When Si0.5Ge0.5 (alloy, amorphous) is measured, the optical gap is 1.43 eV (film, hydrogenated a-Si,Ge:H, about 50 at.% Ge, magnetron sputtered, Tauc plot). HSEsol gives 2H-SiGe a theoretical VBM–CBM gap of 0.90 eV.
In the lab, LiNbO3 (R-3) shows a volume of 11.26 Å³/atom (diffraction). DFT-PBEsol predicts that ilmenite-type lithium niobate has a V/N of 11.1 Å3/atom.
DFT-PBE gives the NiLiOS(11-20) surface (P3m1) (6.0 Å film) (remark: doubtful: it includes the strain energy of another functional's geometry) a surface energy γ of 0.27 J/m².
r²SCAN+rVV10 gives Li3AgF4 (Im-3m) (remark: doubtful: it includes the strain energy of another functional's geometry) an energy relative to the composition-weighted average of AgF and LiF in their Pm-3m forms of 162.2 meV/atom.
PBEsol+U predicts that the TiLaLiO<sub>4</sub>(100) surface (P4/nmm) (7.5 Å film) has an electron affinity of 1.77 eV.
DFT-PBEsol gives the (11-20) surface of InAlO3 (R3c) (5.2 Å film) a surface energy γ of 1.28 J/m².
DFT-PBE gives the (010) surface of TiAl2 (Cmmm) (17.9 Å film) a density of states within about 0.2 eV of the Fermi energy of 0.439 states/eV per atom.
DFT (r2SCAN) gives Ni substituting for Li (3-fold site) in LiCaSn (P-6m2) (1 in 12) an a of 4.848 Å, a c-axis length of 10.95 Å, an average distance from the impurity site to the 3 nearest atoms of 2.676 Å and a change in cell volume per atom of -1.112 %.
PBEsol+U predicts that Sn<sub>3</sub>TiO<sub>8</sub> (R-3) has a theoretical VBM–CBM gap of 1.56 eV.
Measurements on NiAl (Pm-3m) find a volume of 11.96 Å³/atom (diffraction). PET-OMat-S (machine-learned potential) gives B2 NiAl (Pm-3m) a V/N of 12.0 Å3/atom.
r²SCAN+rVV10 predicts that the (11-20) surface of CuPt-ordered GaAlAs2 (R3m) (6.0 Å film) has an electron affinity of 4.90 eV.
GFN1-xTB (tight binding) predicts that Al<sub>2</sub>Ga<sub>2</sub>InAsP<sub>4</sub> (Cm) has a V/N of 22.6 Å3/atom.
TPSS gives a substitutional Mg impurity at the Sc site (site 3 of 3) in AlScN<sub>2</sub> (Cm) (1 in 6) (remark: doubtful: it includes the strain energy of another functional's geometry) a substitution energy E<sub>sub</sub> of 3.34 eV.
SevenNet-l3i5 (machine-learned potential) predicts that a neutral Cu monovacancy in sulvanite-type copper tantalum selenide (32-atom cell, from the pure elements) has an E<sub>f</sub> of 0.54 eV.
PET-MAD-S 1.6 (machine-learned potential) predicts that a substitutional Si impurity at the P site in Zn<sub>2</sub>PBr (P3m1) (1 in 9) has a substitution energy E<sub>sub</sub> of 2.11 eV.
DFT-PBEsol predicts that GaIn<sub>4</sub>Sb<sub>5</sub> (Imm2) has an a of 4.553 Å, a lattice parameter b of 22.70 Å, a c-axis length of 6.400 Å, a theoretical density of 5.713 g/cm^3, a ⟨d<sub>NN</sub>⟩ of 2.747 Å and a minimum distance between any two atoms of 2.653 Å.